DFT results

TaMnH (space group Amm2) was studied in PBE, where its mean atomic volume equals 10.6 Å³ per atom.
Within PBE, Mg3GeO4 (space group Cmmm) is found to have a mean atomic volume of 10.7 Å³ per atom.
Within PBE, AuNi (space group P4/mmm) is found to have an electronic density of states near the Fermi level (within about 0.2 eV) of 1.315 states/eV per atom, a DOS spin polarization near EF of -66.71 %, a Hill shear modulus of 29.54 GPa, a Young's modulus (Voigt–Reuss–Hill average) of 83.48 GPa, a single-crystal elastic constant C11 of 172.8 GPa and a single-crystal elastic constant C12 of 151.4 GPa. Experimentally, AuNi (alloy, Fm-3m) has a Young's modulus of 101 GPa (compression test).
Sn5Ge7Si4 (space group P3m1) was studied in LDA, where its mean atomic volume equals 24.4 Å³ per atom.
HgZnSTe (space group P-4m2) was studied in MACE-MPA-0 (machine-learned potential) (remark: without LO-TO splitting), where its ω_max(Γ) equals 248 cm-1.
Cr3GaP (space group Pm-3m) was studied in PBEsol, where its bulk modulus B0 equals 115 GPa.
InGaN2 (space group P-4m2) was studied in PET-MAD-S 1.6 (machine-learned potential), where its single-crystal elastic constant C44 equals 111.6 GPa, its Poisson's ratio νH in the Hill approximation equals 0.292, its empirical Vickers hardness estimate equals 11.71 GPa, its longitudinal sound velocity vl (polycrystalline) equals 6.324 km/s, its polycrystalline transverse sound velocity equals 3.427 km/s and its elastic Debye temperature θD equals 479.8 K.
CoPd3Si4 (space group Pm) (-1.2% biaxial strain in the (001) plane) was studied in PBE (remark: doubtful: it includes the strain energy of another functional's geometry), where its strain energy per atom equals 8.630 meV/atom.
CsKSe (space group F-43m) was studied in PBEsol, where its Hill shear modulus equals 5.23 GPa, its Young's modulus (Voigt–Reuss–Hill average) equals 14.07 GPa, its single-crystal elastic constant C11 equals 25.83 GPa, its single-crystal elastic constant C12 equals 9.88 GPa and its single-crystal elastic constant C44 equals 3.92 GPa.
Pd2Ge (space group P63/mmc) (on the lattice of Pd2Si) was studied in r2SCAN, where its electronic density of states near the Fermi level (within about 0.2 eV) equals 0.428 states/eV per atom.
Within GFN1-xTB (tight binding), Si3GeSn2 (space group Imm2) is found to have a bulk modulus B0 of 73 GPa.
defect antifluorite Li6CoO4 was studied in PBEsol+U, where its magnetic moment per atom equals 0.27 μB per atom.